DFT results

Within PBEsol, tetragonal Y₈O₈STe₃ in P4/mmm is found to have a volume per atom of 18.1 Å³/atom.
Within rigid-ion Morse (force field), rhombohedral ordered Ge₀.₇₅Si₀.₂₅O₂ in R3̄ (under biaxial strain of -2% in the (101̄0) plane) is found to have a volume per atom of 8.5 Å³/atom.
trigonal Ni₅La₃SiO₁₄ in P3 was studied in PBE+U, where its volume per atom equals 12.5 Å³/atom.
trigonal ordered Hg₀.₅Zn₀.₅Te in P3m1 (+1.5% [0001] uniaxial strain) was studied in PBEsol, where its volume per atom equals 31.4 Å³/atom.
MnFe2 in C2/m (+1.2% uniaxial strain along [001]) was studied in MACE-MPA-0 (machine-learned potential), where its volume per atom equals 10.7 Å³/atom.
Within SevenNet-l3i5 (machine-learned potential), PtNiSi2 in Pmc21 (+3% biaxial strain in the (100) plane) is found to have a volume per atom of 13.9 Å³/atom.
W4S5Se3 in Pm (Pm order with 45% unlike pairs) was studied in PBE+D3(BJ), where its volume per atom equals 18.4 Å³/atom.
Within SevenNet-l3i5 (machine-learned potential), L12 MnZn3 in Pm-3m (remark: not the ground state) is found to have a volume per atom of 14.0 Å³/atom. Experiment gives it a volume of 14.38 Å³/atom (diffraction).
rhombohedral Ge₃Ga₂Te₆ in R3m was studied in LDA, where its volume per atom equals 26.0 Å³/atom.
rhombohedral NbRu₂N₂ in R3m was studied in PBE (remark: doubtful: the cell's symmetry or starting geometry may have kept it from a lower structure), where its volume per atom equals 12.0 Å³/atom.
Within SevenNet-0 (machine-learned potential), trigonal ScLa₃O₆ in P3m1 is found to have a volume per atom of 15.3 Å³/atom.
tetragonal ZnCu₂GeSe₄ in I4̄ (under biaxial strain of -1.5% in the (001) plane) was studied in PET-OMat-S+D3(BJ) (machine-learned potential), where its volume per atom equals 21.4 Å³/atom. Experimentally, unstrained ZnCu2GeSe4 (I-42m) has a volume of 21.73 Å³/atom (diffraction).
Within PET-MAD-S 1.6 (machine-learned potential), orthorhombic GaIn₃PSb₃ in Pmm2 (+2.4% [001] uniaxial strain) is found to have a volume per atom of 31.1 Å³/atom.
Within LDA, half-Heusler PdMnSb in F4̄3m (ferromagnetic) is found to have a volume per atom of 18.5 Å³/atom. In the lab, PdMnSb (F-43m) shows a volume of 20.16 Å³/atom (diffraction).
Within PET-OMAD-S (machine-learned potential), tetragonal Pb₂Cs₂Cl₃Br₃ in P4̄m2 (under biaxial strain of +2% in the (001) plane) is found to have a volume per atom of 39.4 Å³/atom.
Within revPBE, hexagonal InN is found to have a volume per atom of 16.8 Å³/atom. Experimentally, it has a volume of 15.39 Å³/atom (diffraction).
B2NP in Cm (+0.75% biaxial strain in the (001) plane) was studied in GFN1-xTB (tight binding), where its volume per atom equals 9.0 Å³/atom.
rutile HfO₂ (12 GPa) was studied in MACE-MPA-0+D3(BJ) (machine-learned potential), where its volume per atom equals 12.0 Å³/atom. In experiments on HfO2 (P21/c) at ambient pressure, the volume is 11.53 Å³/atom (diffraction).
Within PBEsol, ZrNbMo2 in P2/m is found to have a volume per atom of 17.1 Å³/atom.
Within PET-OMat-S+D3(BJ) (machine-learned potential), sodalite-type Al₆Cd₄O₁₂S (-1% [111] uniaxial strain) is found to have a volume per atom of 15.2 Å³/atom.
tetragonal TaCrN₂ in P4/mmm was studied in r2SCAN, where its volume per atom equals 10.1 Å³/atom.
Within PBEsol, tetragonal TiPbO₃ (under biaxial strain of -0.75% in the (100) plane) is found to have a volume per atom of 12.5 Å³/atom. Experiment gives unstrained TiPbO3 (P4mm) a volume of 12.68 Å³/atom (298 K, diffraction).
Within PBE+D3(BJ), trigonal WTaS₄ in P3̄m1 is found to have a volume per atom of 18.1 Å³/atom.
tetragonal NiSi in P4/mmm was studied in PBEsol, where its volume per atom equals 11.0 Å³/atom. Measurements on NiSi (Pnma) find a volume of 12.15 Å³/atom (diffraction).